{"compound": "Mg2CuO3", "space_group": "Immm", "method": "WC", "magnetic moment [μB/atom]": 0.13}
{"compound": "Fe2Co2PdNi3", "space_group": "Pmm2", "method": "PBEsol", "magnetic moment [μB/atom]": 1.38}
{"compound": "rhombohedral GeCrTe3", "space_group": "R-3, no. 148", "method": "LDA", "magnetic moment [μB/atom]": 0.60, "lab value": "net moment 0.6 μB/atom (roughly, at 2 K, by SQUID magnetometry, on a single crystal)"}
{"compound": "NaVO2", "space_group": "R-3m", "method": "rSCAN", "remark": "not the ground state", "magnetic moment [μB/atom]": 0.50}